First-principles data

HSE06 gives C18H9BBrF2N3 in P-1 a calculated least direct gap of 2.22 eV and a calculated band gap with spin-orbit coupling of 2.13 eV.
GW (G0W0 from r2SCAN) predicts that InAl2N3 in Cmc21 has a calculated least direct gap of 3.91 eV, a quasiparticle weight at valence top of 0.78, a quasiparticle weight at conduction bottom of 0.82, a calculated band gap with spin-orbit coupling of 3.91 eV and a calculated least direct gap with spin-orbit coupling of 3.91 eV.
r2SCAN+rVV10 gives C16H13BrN2O5Pd in P-1 a calculated least direct gap of 2.60 eV.
HSE06 predicts that B2Cl8CsLi in R-3 has a calculated least direct gap of 7.74 eV and a calculated band gap with spin-orbit coupling of 7.67 eV.
HSE06 gives InMoO6Sb in P4_2nm a calculated least direct gap of 2.03 eV. In the lab, InMoO6Sb (orthorhombic layered van der Waals oxide, P21212) shows a band gap of 2.9 eV (powder, UV-vis-NIR diffuse reflectance).
HSE06 predicts that GaScSr2Te5 in Cmc2_1 has a calculated least direct gap of 1.31 eV, a calculated band gap with spin-orbit coupling of 1.04 eV and a calculated least direct gap with spin-orbit coupling of 1.04 eV.
HSE06 predicts that CuGdO3 in R-3c has a calculated least direct gap of 2.36 eV.
HSE06 gives AgNa2NpS4 in P2/m a calculated least direct gap of 0.28 eV.
r2SCAN gives LaO2Rb in P6_3/mmc a calculated least direct gap of 4.08 eV.
HSE06 predicts that Cs2TlBiO4 in I-4 has a calculated least direct gap of 2.17 eV, a calculated band gap with spin-orbit coupling of 1.42 eV and a calculated least direct gap with spin-orbit coupling of 1.84 eV.
HSE06 gives NbO6RbW in Imma a calculated least direct gap of 4.35 eV, a calculated band gap with spin-orbit coupling of 3.97 eV and a calculated least direct gap with spin-orbit coupling of 4.26 eV.
HSE06 gives C12H8Cl6O2 in P-1 a calculated least direct gap of 4.47 eV and a calculated band gap with spin-orbit coupling of 4.44 eV.